Simulation summary

TaMo₃C₄ (space group Pm3̄m) by PBE → compression modulus 332 GPa
ScInN2 (space group I41/amd) by PET-MAD-S 1.6+D3(BJ) (machine-learned potential) → compression modulus 200 GPa
zinc-blende ZnSe (space group F-43m) by PET-MAD-S 1.6 (machine-learned potential) → compression modulus 61 GPa; vs experiment: bulk modulus 61.8 GPa
bcc Nb by PBE → compression modulus 168 GPa; vs experiment: bulk modulus 170.2 GPa (bcc)
Fe₂PtPd₃Ni₆ (space group Pmm2) by MACE-MPA-0 (machine-learned potential) → compression modulus 191 GPa
WAs₂ (space group I4/mmm) by MACE-MPA-0 (machine-learned potential) → compression modulus 141 GPa
Ti₃MoRuCo (space group P4mm) by MACE-MPA-0 (machine-learned potential) → compression modulus 178 GPa
MgZr₄O₈ (space group R3̄m) by MACE-MPA-0 (machine-learned potential) → compression modulus 104 GPa
NbAs (space group I4₁md) by r2SCAN → compression modulus 172 GPa; vs experiment: bulk modulus 179.6 GPa (tetragonal, powder, 300 K, high-pressure XRD)
Fe2Ni5 (space group R-3m) by MACE-MPA-0 (machine-learned potential) → compression modulus 189 GPa
InGaNAs (space group P3m1) by optB88-vdW → compression modulus 66 GPa
In2AlP3 (space group P3m1) by PBEsol → compression modulus 72 GPa